DFT results

r²SCAN on HSE06 geometries gives substitutional Al in diamond (carbon) (charge +1, spin 1, about C3v symmetry, nucleus: C with 4 C at 1.54 to 1.56 Å, 2.53 Å from the atom with the most spin, mean of 3 alike) (remark: probably depends on the cell's size; in a test radical the isotropic part was over 25% off the all-electron value) a carbon-13 contact hyperfine coupling of 1.07 MHz and an axial component b of the carbon-13 hyperfine tensor (A∥ = a + 2b) of 0.67 MHz.
RPBE on r²SCAN geometries predicts that Pt_Mo at the unstable stacking fault along the 1/2[11-1] slip path on (112) in cubic molybdenum [Im-3m, cubic] (remark: not checked against measurements) has a segregation energy at the site closest to the fault plane (negative = bound) of -1.047 eV.
ωB97X-D3(BJ) predicts that gaseous WF6⁻ (doublet, anion of: tungsten hexafluoride) has a zero point energy (ZPE) of 0.302 eV, a harmonic frequency of the softest vibrational mode of 22 1/cm and a harmonic wavenumber of the highest-frequency mode of 692 1/cm.
LAK with a full core hole on r²SCAN geometries predicts that an O atom (neighbours Ga at 1.88 Å (which has 4 O), In at 2.12 Å (5 O), In at 2.18 Å (5 O); 2.89 Å from the defect) at an O vacancy (charge +2; the missing O was bonded to 3 In; nearest metals In at 2.3 Å, In at 2.4 Å, In at 3.0 Å, Ga at 3.5 Å and In at 3.6 Å) in amorphous InGaZnO4 of low density (5.53 g/cm³) (remark: such values missed their lab check; a learned potential made the glass; includes a lasting rearrangement of the glass) has an O K-edge XAS onset shift vs. the same atom in the defect-free structure of -0.22 eV and an O K-edge absorption centroid shift relative to the same atom without the defect of -0.02 eV.
a collision-limit estimate on CCSD(T)//PBE0-D3(BJ) gives the gas-phase reaction SiH3(nBu) → SiH3 + nBu (remark: not checked against measurements) a log10 of the upper limit to the high-pressure-limit rate constant (s⁻¹) at 200 °C of -19.8, a log10 of the upper limit to the high-pressure-limit rate constant (s⁻¹) at 300 °C of -13.0 and a log10 of the upper limit to the high-pressure-limit rate constant (s⁻¹) at 400 °C of -8.2.
harmonic transition-state theory on r²SCAN+rVV10//rev-vdW-DF2 predicts that the reaction RuH2(PF3)* → RuH2* + PF3* on Al-terminated RuAl(100) (remark: the same calculation in rev-vdW-DF2 missed its lab check on barriers) has a log10 of the forward rate constant in s⁻¹ at 200 °C of -6.6, a log10 of the forward rate constant in s⁻¹ at 300 °C of -3.0 and a log10 of the forward rate constant in s⁻¹ at 400 °C of -0.5.
LAK on r²SCAN geometries gives GaAs (F-43m) with Si on 1.56% of the Ga sites (3.4×10²⁰ cm⁻³) (periodic array of neutral dopants, at the undoped r2SCAN lattice, no spin-orbit coupling) (remark: not checked against measurements) a VBM energy of the doped crystal relative to the pristine VBM, after alignment at the host cores of -0.027 eV, a spectral weight PKm(k) of the valence band edge state of 99 %, a silicon character of the valence band edge of 0.1 %, a shift of the conduction band minimum on doping, referenced to the host atomic cores of -0.082 eV, an unfolded spectral weight of the conduction band minimum of 86 % and a silicon character of the conduction band edge of 3.5 %.
scalar-relativistic PBE0 predicts that a two-atom system of uncharged O and W in free space (lowest electronic state found, head-on collision, by centre-of-mass energy) (remark: not checked against measurements; lacks spin-orbit coupling, which matters here) has a minimum interatomic separation R_min in a collision at 1 eV of 1.300 angstrom, a minimum interatomic separation R_min in a collision at 3 eV of 1.268 angstrom, a minimum interatomic separation R_min in a collision at 10 eV of 1.189 angstrom, a minimum interatomic separation R_min in a collision at 30 eV of 1.058 angstrom and a minimum interatomic separation R_min in a collision at 100 eV of 0.863 angstrom.
optB88-vdW//rev-vdW-DF2 gives adsorbed Ta(CH2) on Si-terminated TaSi2(10-12) (remark: the same calculation in rev-vdW-DF2 missed its lab check) a reaction energy of formation from solid tantalum, gaseous CH4 and gaseous H2 of 1.14 eV.
Experiment gives GeO2 (P42/mnm) a thermal conductivity of 52.9 W/(m K) (film, 1100 nm, along c, 300 K, time-domain thermoreflectance). HSE06 (partly with r²SCAN force constants) + Boltzmann transport (3- and 4-phonon and isotope scattering) gives rutile germanium(IV) oxide [P4_2/mnm, tetragonal] (remark: not checked against measurements) a lattice thermal conductivity perpendicular to the c axis at 300 K of 43.4 W m-1 K-1 and a lattice thermal conductivity along the c axis at 300 K of 70.6 W m-1 K-1.
scalar-relativistic r²SCAN gives an isolated pair of neutral Li and Ni atoms (lowest electronic state found, head-on collision, by centre-of-mass energy) (remark: not checked against measurements) a minimum interatomic separation R_min in a collision at 1 eV of 1.452 angstrom, a minimum interatomic separation R_min in a collision at 3 eV of 1.286 angstrom, a minimum interatomic separation R_min in a collision at 10 eV of 1.027 angstrom, a minimum interatomic separation R_min in a collision at 30 eV of 0.821 angstrom, a minimum interatomic separation R_min in a collision at 100 eV of 0.605 angstrom and a minimum interatomic separation R_min in a collision at 300 eV of 0.4174 angstrom.
r²SCAN-D4//ωB97X-D3(BJ) predicts that the gas-phase EI fragmentation HfCl4(CO) + e⁻ → [HfCl3(CO)]⁺ + Cl + 2e⁻ (remark: not checked against measurements) has a reaction threshold energy from thermochemistry at 0 K of 11.84 eV.
r2SCAN meta-GGA gives polar orthorhombic (Pca21) HfO2 with Mg on 6.25% of the cation sites and Ta on 12.5% of the cation sites (stress-free, one quasi-random Hf26Ta4Mg2O64 cell, single domain, axis 1 the long one and 3 along the polarization as counted from fluorite) (remark: not checked against measurements) a C44 of 90 GPa, a C55 of 82 GPa and a C66 of 125 GPa.
r²SCAN-D4//ωB97X-D3(BJ) predicts that the gas-phase reaction Ru(cyclo[CHCHCHCHN])(EtCp) + SiH(NH2)3 → RuH(cyclo[CHCHCHCHN]) + Si(NH2)3(cyclo[C(CH2CH3)CHCHCHCH]) (second reactant: a molecular model of a hydride on nitride; surface modeled: silicon nitride) (remark: not checked against measurements) has a ΔH_rxn at 298 K of 344.1 kJ/mol.
optB88-vdW//rev-vdW-DF2 gives an adlayer of NH on Ru/Si-terminated CsCl-type RuSi(110) (0.97 nm² cell) (remark: not checked against measurements) a mean reaction energy per adsorbate for forming the adlayer from NH3(g) and H2(g), at 1.0 nm⁻² of -0.13 eV and a mean reaction energy per adsorbate for forming the adlayer from NH3(g) and H2(g), at 4.1 nm⁻² of -0.20 eV.
detailed balance with unit sticking on rev-vdW-DF2 gives Al(CH3CH(CH2)CH3)3(ads) on RhAl(110) terminated by a mixed Al/Rh layer (remark: this method missed its lab check on binding energies; some starts fell apart, so it may be short-lived) a log10(k_des/s⁻¹) at 200 °C of 0.5, a log10(k_des/s⁻¹) at 300 °C of 3.8 and a log10(k_des/s⁻¹) at 400 °C of 6.0.